Computed values

CuIn2AsTe2 (space group Cc) by HSE06 hybrid DFT → calculated Eg^dir 0.70 eV
spinel CdAl2O4 (space group Fd-3m) by a model fitted to full electron-phonon transport (PBEsol, on bands fitted to HSE06's) → peak directionally averaged thermoelectric power factor for electrons, predicted by a model fit to full matrix elements 6.3 μW/(cm K²)
CaMoO3 (space group Pnma) by r²SCAN+U → volume 12 Å³/atom [experimental value: volume = 11.84 Å³/atom (diffraction)]
Cr₂Te₃ (space group P3̄1c, No. 163) by r2SCAN meta-GGA → density 6.28 g/cm^3, decomposition energy (negative if stable) -8 meV/atom, atomization energy per atom 3.22 eV/atom, density of states at the Fermi energy 0.23 per eV per atom [experimental value: density = 7 g/cm³]
NOTi₃ (space group Pm, No. 6) by r2SCAN meta-GGA → formation enthalpy -1.8 eV/atom
CdF₆Sn (space group R3̄, No. 148) by r2SCAN meta-GGA → volume 15 Å³/atom [experimental value: volume = 15.06 Å³/atom (diffraction)]
Ni₃Sc₂ (space group I4/mmm, No. 139) by r2SCAN meta-GGA → rms electron velocity at the Fermi level 3.78 10⁵ m/s, plasma energy along the a direction 3.76 eV, ωp (E ∥ b) 3.76 eV, ωp (E ∥ c) 4.16 eV
Ge₃LiSbTe₅ (space group R3m, No. 160) by r²SCAN+rVV10 → lattice thermal conductivity along the a axis at 300 K from the Boltzmann transport equation with r2SCAN 1.26 W/m-K, κ_lat,b (300 K, BTE, r2SCAN) 1.26 W/m-K, κL along c at 300 K (r2SCAN-BTE) 0.48 W/m-K, phonon mean-free-path at a normalised accumulated thermal conductivity of 0.5 at 300 K (Peierls–Boltzmann equation, r²SCAN) 6.7 nm, κL (avg., isotopically pure, 300 K, r2SCAN-BTE) 1.00 W/m-K, τ_4ph⁻¹/τ_tot⁻¹ for heat-carrying modes (r2SCAN-BTE, T = 300 K) 14.2 %
CuO₁₀P₂Ti₂ (space group P2₁/c, No. 14) by r²SCAN+U → bulk modulus B 99 GPa
inverse spinel NiFe2O4 (space group Imma) by Meep, on r²SCAN+U with the gap of HSE06 → wire-grid polarizer extinction ratio at 248 nm 30.1 dB, wire-grid polarizer transmittance at 248 nm 46 %
melilite-type CoK₂O₇V₂, temperature: 100 by r²SCAN+U → Γ_4ph/Γ_total of heat-carrying phonons at 100 K (r2SCAN+U, BTE) 13.2 %, Λ50 (r2SCAN+U phonon BTE, 100 K) 60.3 nm
In₃Pt₂Sc₃ (space group P6̄2m, No. 189) by r2SCAN meta-GGA → photon-energy span of the hyperbolic band 0.00 eV, CIELAB chroma C*ab 8, lightness L* 80, CIELAB red–green component 0.00, CIE b* 8, lowest plasma energy ħω_p over all polarisations 3.16 eV